strontium iron zirconium oxide (SrFe2ZrO6) in Imm2, orthorhombic by PBEsol → lattice parameter a 5.423 Å, unit-cell edge length b 7.486 Å, cell length c 5.296 Å, ρ_calc 5.971 g/cm^3, mean nearest-neighbour distance 1.984 Å, minimum first-shell distance around Fe 1.865 Å
barium nickel niobium oxide (BaNi2Nb2O9) in Cmc21, orthorhombic by PBE+U → lattice parameter a 24.14 Å, unit-cell edge length b 5.639 Å, cell length c 5.596 Å
lead tin arsenide (PbSnAs2) in R3m, rhombohedral by PBE+D3(BJ) → lattice parameter a 4.178 Å, cell length c 26.80 Å, ρ_calc 5.852 g/cm^3, mean nearest-neighbour distance 2.668 Å
ordered ZnSn0.5Ge0.5O3 in R3, rhombohedral by r2SCAN → lattice parameter a 5.158 Å, cell length c 13.89 Å, ρ_calc 6.509 g/cm^3, mean nearest-neighbour distance 1.947 Å, minimum first-shell distance around Sn 2.034 Å, maximum distance from Sn to its first-shell neighbors 2.104 Å
ordered MoS1.5Se0.5 in P3m1, trigonal by PBE+D3(BJ) → lattice parameter a 3.179 Å, cell length c 12.23 Å, ρ_calc 5.694 g/cm^3, mean nearest-neighbour distance 2.421 Å
ordered Sn1.5Ge0.5SiN4 in Pm, monoclinic by PBE → lattice parameter a 8.318 Å, unit-cell edge length b 3.204 Å, cell length c 8.349 Å, ρ_calc 5.121 g/cm^3, mean nearest-neighbour distance 1.855 Å, cell angle beta (conventional cell) 119.5 degrees
chromium manganese fluoride (Cr2MnF12) in I-42d, tetragonal by PBE+U → lattice parameter a 7.670 Å, cell length c 15.75 Å
intermetallic AuCu5Sn6 in C2/m, monoclinic, biaxially strained by -1.5% in the (010) plane by PBE → lattice parameter a 12.47 Å, unit-cell edge length b 4.282 Å, cell length c 8.902 Å, ρ_calc 8.576 g/cm^3, mean nearest-neighbour distance 2.612 Å, minimum first-shell distance around Cu 2.489 Å
In3Ga3S2Se4 in Cm, -0.75% biaxial strain in the (001) plane by PBE+D3(BJ) → lattice parameter a 16.19 Å, unit-cell edge length b 3.810 Å, cell length c 11.95 Å, ρ_calc 5.077 g/cm^3, mean nearest-neighbour distance 2.504 Å, minimum first-shell distance around Se 2.494 Å
zirconium tantalum vanadium silicide (ZrTaVSi6) in P2, monoclinic by r2SCAN → lattice parameter a 4.749 Å, unit-cell edge length b 6.580 Å, cell length c 4.796 Å, ρ_calc 6.246 g/cm^3, mean nearest-neighbour distance 2.540 Å, cell angle beta (conventional cell) 119.3 degrees
zinc-blende CdS by PBE+D3(BJ) → lattice parameter a 5.864 Å, ρ_calc 4.758 g/cm^3, mean nearest-neighbour distance 2.539 Å, shortest Cd nearest-neighbor distance 2.539 Å [observed: a = 5.82 Å (cubic, X-ray diffraction), density 4.83 g/cm³ (cubic, 298 K)]
CaO4S in F-43m, cubic, ε_[111] = +2%, uniaxial by PBE → lattice parameter a 8.535 Å, ρ_calc 1.455 g/cm^3, mean nearest-neighbour distance 1.605 Å, minimum first-shell distance around O 1.483 Å, maximum distance from O to its first-shell neighbors 1.484 Å, average transverse strain -0.846 % [observed: unstrained CaO4S (anhydrite, Cmcm): density 2.9 g/cm³ (specific gravity)]
ordered Sn0.25Ge0.625Si0.125 in P3m1, trigonal by PBE → lattice parameter a 4.209 Å, cell length c 13.78 Å, ρ_calc 4.938 g/cm^3, mean nearest-neighbour distance 2.522 Å
ZrTa3Si4 in Pmm2, at 4.5 GPa by PBEsol → lattice parameter a 3.585 Å, unit-cell edge length b 7.521 Å, cell length c 4.601 Å, ρ_calc 9.991 g/cm^3, mean nearest-neighbour distance 2.588 Å, minimum first-shell distance around Ta 2.569 Å
Sc2GaN3 in P-3m1, -0.5% biaxial strain in the (0001) plane by PBEsol → lattice parameter a 3.108 Å, cell length c 7.510 Å, ρ_calc 5.329 g/cm^3, mean nearest-neighbour distance 2.177 Å, minimum first-shell distance around N 2.150 Å, maximum distance from N to its first-shell neighbors 2.218 Å
I-AuBr in I41/amd, +3% biaxial strain in the (001) plane by PBE+D3(BJ) → lattice parameter a 7.231 Å, ρ_calc 7.860 g/cm^3, strain along the (001) plane normal -2.084 % [observed: unstrained AuBr (I41/amd): a = 6.94, c = 9.252 Å (diffraction); unstrained AuBr (tetragonal): density 8.2 g/cm³ (298 K)]
NaMnF4 in P21/c by PBE+U → lattice parameter a 5.865 Å, unit-cell edge length b 4.996 Å, cell length c 5.895 Å, cell angle beta (conventional cell) 108.7 degrees [observed: a = 5.736, b = 4.892, c = 5.748 Å (single crystal, single-crystal X-ray diffraction, on the paper's own axes)]
tin platinum selenide (SnPtSe4), nanosheet by PBE → lattice parameter a 3.815 Å, unit-cell edge length b 6.588 Å, mean nearest-neighbour distance 2.571 Å, separation of the outermost nuclei along the surface normal 3.018 Å, minimum first-shell distance around Pt 2.540 Å, maximum distance from Pt to its first-shell neighbors 2.542 Å
ordered Sn0.1Si0.4Ge0.5 in I-4m2, tetragonal by PBEsol → lattice parameter a 3.990 Å, cell length c 28.32 Å, ρ_calc 4.378 g/cm^3, mean nearest-neighbour distance 2.429 Å
C3Mo3Sn2Zr2 in P3m1, trigonal, pressure: 6 GPa by PBE → lattice parameter a 3.307 Å, cell length c 18.31 Å, ρ_calc 7.121 g/cm^3, mean nearest-neighbour distance 2.266 Å, minimum first-shell distance around Zr 2.794 Å, maximum distance from Zr to its first-shell neighbors 3.307 Å
ordered InP0.875As0.125 in R3, rhombohedral by PBEsol → lattice parameter a 10.19 Å, cell length c 12.46 Å, ρ_calc 5.384 g/cm^3, mean nearest-neighbour distance 2.538 Å
In3SSe2 in Cm, monoclinic by PBE+D3(BJ) → lattice parameter a 20.11 Å, unit-cell edge length b 3.987 Å, cell length c 9.420 Å, ρ_calc 5.227 g/cm^3, mean nearest-neighbour distance 2.599 Å, cell angle beta (conventional cell) 115.9 degrees
GeSSe in P3m1, trigonal by PBE+D3(BJ) → lattice parameter a 3.506 Å, cell length c 5.849 Å, ρ_calc 4.899 g/cm^3, mean nearest-neighbour distance 2.480 Å [observed: GeSSe (β): density 3.6 g/cm³ (after shock compression)]
SnSi7 in Cm by r2SCAN → lattice parameter a 14.65 Å, unit-cell edge length b 3.926 Å, cell length c 6.804 Å, ρ_calc 3.016 g/cm^3, mean nearest-neighbour distance 2.381 Å, cell angle beta (conventional cell) 117.5 degrees
TiZn2 in P63/mmc, -1% uniaxial strain along [11-20] by PBE → lattice parameter a 5.072 Å, cell length c 8.185 Å, ρ_calc 6.548 g/cm^3, mean nearest-neighbour distance 2.621 Å, minimum first-shell distance around Zn 2.438 Å, maximum distance from Zn to its first-shell neighbors 2.955 Å [observed: unstrained TiZn2 (hexagonal, P63/mmc): a = 5.074, c = 8.227 Å]
copper indium oxide (CuIn5O8) in F-43m, cubic by r2SCAN → lattice parameter a 9.087 Å, ρ_calc 6.778 g/cm^3, mean nearest-neighbour distance 2.126 Å, minimum first-shell distance around Cu 2.101 Å, maximum distance from Cu to its first-shell neighbors 2.101 Å
strontium ruthenium oxide (SrRuO3) in I4/mcm, tetragonal, ε_[110] = +3%, uniaxial by PBE → lattice parameter a 5.631 Å, cell length c 7.965 Å, ρ_calc 6.229 g/cm^3, mean nearest-neighbour distance 2.119 Å, minimum first-shell distance around O 1.989 Å, maximum distance from O to its first-shell neighbors 2.053 Å [observed: unstrained SrRuO3 (orthorhombic, Pnma): density 6.484 g/cm³]
Mn4GaAlB4 in C2/m, +0.5% biaxial strain in the (010) plane by PBE → lattice parameter a 5.821 Å, unit-cell edge length b 5.670 Å, cell length c 5.813 Å, ρ_calc 6.431 g/cm^3, mean nearest-neighbour distance 2.016 Å, minimum first-shell distance around Ga 2.347 Å
AlO4P in P3121, trigonal, pressure: 15 GPa by PBEsol → lattice parameter a 4.448 Å, cell length c 10.49 Å, ρ_calc 3.382 g/cm^3, mean nearest-neighbour distance 1.562 Å [observed: AlO4P (trigonal, P3121) at ambient pressure: density 2.56 g/cm³ (single crystal, 298 K)]
lead mercury selenide (Pb3HgSe4) in R-3m, rhombohedral by r2SCAN → lattice parameter a 4.305 Å, cell length c 41.71 Å, ρ_calc 8.468 g/cm^3, mean nearest-neighbour distance 3.015 Å
Mg2Zn3O5 in Cm, -2.4% biaxial strain in the (001) plane by r2SCAN → lattice parameter a 10.42 Å, unit-cell edge length b 3.155 Å, cell length c 7.934 Å, ρ_calc 4.644 g/cm^3, mean nearest-neighbour distance 1.955 Å, minimum first-shell distance around O 1.946 Å
MnGa2Se4 in I-42m, -1.6% biaxial strain in the (001) plane by PBE → lattice parameter a 5.444 Å, cell length c 11.85 Å, ρ_calc 4.826 g/cm^3, mean nearest-neighbour distance 2.466 Å, minimum first-shell distance around Ga 2.458 Å, maximum distance from Ga to its first-shell neighbors 2.458 Å